DFT results

RbBiGeS4 (P21/c) | HSE06 | lattice parameter along the a axis 6.713 angstrom | b-axis lattice constant 6.997 angstrom | c-axis lattice parameter 18.253 angstrom | ∠(a, c) 108.01 deg
monoclinic SnCs₂P₂Se₆ (P2₁/c) | r2SCANh | lattice parameter along the a axis 10.224 angstrom | b-axis lattice constant 13.021 angstrom | c-axis lattice parameter 11.482 angstrom | ∠(a, c) 94.49 deg
delafossite InCuO₂ | B3LYP | lattice parameter along the a axis 3.352 angstrom | c-axis lattice parameter 17.454 angstrom [measured: a = 3.292, c = 17.388 Å (diffraction)]
cubic OsSe₂ (Pa-3) | r2SCAN+rVV10 | lattice parameter along the a axis 5.958 angstrom [measured: a = 5.945 Å (pyrite type)]
orthorhombic Tb₂Ba₃P₄S₁₆ (Pbcn) | LDA | lattice parameter along the a axis 18.636 angstrom | b-axis lattice constant 10.055 angstrom | c-axis lattice parameter 12.361 angstrom [measured: a = 19.113, b = 10.261, c = 12.616 Å (293 K, diffraction, on the paper's own axes)]
wurtzite-stannite CdCu₂GeS₄ (Pmn2₁) | PBE0 | lattice parameter along the a axis 7.734 angstrom | b-axis lattice constant 6.582 angstrom | c-axis lattice parameter 6.319 angstrom [measured: a = 7.692, b = 6.555, c = 6.299 Å (diffraction, on the paper's own axes)]
corundum-type V2O3 (R-3c) | MS2 | lattice parameter along the a axis 5.016 angstrom | c-axis lattice parameter 13.852 angstrom [measured: a = 4.952, c = 14.003 Å (corundum, single crystal, metallic phase)]
delafossite CrCuO₂ | vdW-DF2 | lattice parameter along the a axis 3.054 angstrom | c-axis lattice parameter 17.542 angstrom [measured: a = 2.977, c = 17.111 Å (delafossite 3R, 300 K, hexagonal setting, powder XRD)]
Ba(IO3)2·H2O (C2/c) | PBE | lattice parameter along the a axis 13.623 angstrom | b-axis lattice constant 8.248 angstrom | c-axis lattice parameter 9.115 angstrom | ∠(a, c) 131.78 deg [measured: b = 7.981 Å (single crystal, 295 K, single-crystal X-ray diffraction, on the paper's own axes)]
AlB2-type HoB₂ | PBE0 | lattice parameter along the a axis 3.274 angstrom | c-axis lattice parameter 3.814 angstrom [measured: a = 3.281 Å (AlB2 type)]
hexagonal BiTeCl (P6₃mc) | revPBE+D3 | lattice parameter along the a axis 4.228 angstrom | c-axis lattice parameter 12.292 angstrom [measured: a = 4.245, c = 12.399 Å (hexagonal layered low-pressure phase, single crystal, single-crystal XRD)]
half-Heusler SnNiTi (F-43m) | HSE06+D3 | lattice parameter along the a axis 5.797 angstrom [measured: a = 5.941 Å (quoted from Jeitschko)]
hexagonal Co₃LuB₂ (P6/mmm) | revPBE+D3 | lattice parameter along the a axis 4.894 angstrom | c-axis lattice parameter 2.968 angstrom [measured: a = 4.959, c = 3.035 Å (diffraction)]
tetragonal AgTi₂ (I4/mmm) | revPBE | lattice parameter along the a axis 2.965 angstrom | c-axis lattice parameter 12.127 angstrom [measured: a = 2.95 Å (MoSi2 type (C11b))]
tiemannite (HgSe) | HSE06 | lattice parameter along the a axis 6.179 angstrom [measured: a = 6.08 Å (zincblende)]
tetragonal CuLaOS (P4/nmm) | BLYP | lattice parameter along the a axis 4.068 angstrom | c-axis lattice parameter 8.810 angstrom [measured: a = 3.993, c = 8.553 Å (ZrCuSiAs type)]
tetragonal Ta₂ZnO₆ (P4₂/mnm) | PBE | lattice parameter along the a axis 4.796 angstrom | c-axis lattice parameter 9.246 angstrom
orthorhombic CsOH (Cmc2₁) | optB88-vdW | lattice parameter along the a axis 4.340 angstrom | b-axis lattice constant 11.434 angstrom | c-axis lattice parameter 4.441 angstrom
cubic NaI (Fm-3m) | r2SCAN+rVV10 | lattice parameter along the a axis 6.397 angstrom [measured: a = 6.475 Å (rock salt)]
hauerite (MnS₂) | r2SCANh | lattice parameter along the a axis 6.088 angstrom [measured: a = 6.101 Å (pyrite, 301 K, X-ray diffraction)]
orthorhombic SrO₂H₂ (Pnma) | AM05 | lattice parameter along the a axis 9.914 angstrom | b-axis lattice constant 3.914 angstrom | c-axis lattice parameter 5.965 angstrom
Heusler Co2TiAl (Fm-3m) | optB88-vdW | lattice parameter along the a axis 5.815 angstrom [measured: a = 5.847 Å (L2_1 (Heusler))]
full-Heusler AlVMn₂ | r2SCAN+D4 | lattice parameter along the a axis 6.033 angstrom [measured: a = 5.909 Å (L2_1 Heusler, polycrystal, 298 K, as-cast, partial atomic disorder, X-ray diffraction)]
tetragonal ErPO₄ | r2SCAN+rVV10 | lattice parameter along the a axis 6.807 angstrom | c-axis lattice parameter 5.964 angstrom [measured: a = 6.851, c = 5.997 Å (diffraction)]